Simulation summary

Ca$_{5}$(BO$_{3}$)$_{3}$F [Cm, #8], at the r²SCAN equilibrium geometry / B3LYP / calculated direct band gap 6.39 eV
K$_{2}$CuIn$_{3}$Se$_{6}$ [C2/c, #15] / PBE+D3 / formation energy -0.73 eV per atom
Heusler Ni$_{2}$TiGa / r2SCAN-L / μ$_{spin}$(Ni) 0.00 μ_B / μ$_{spin}$(Ti) 0.00 μ_B
Ta$_{2}$AlC MAX phase / r2SCAN+rVV10 / cell length a 3.068 Å / c 13.911 Å; vs experiment: a = 3.079, c = 13.854 Å (polycrystal, experiment)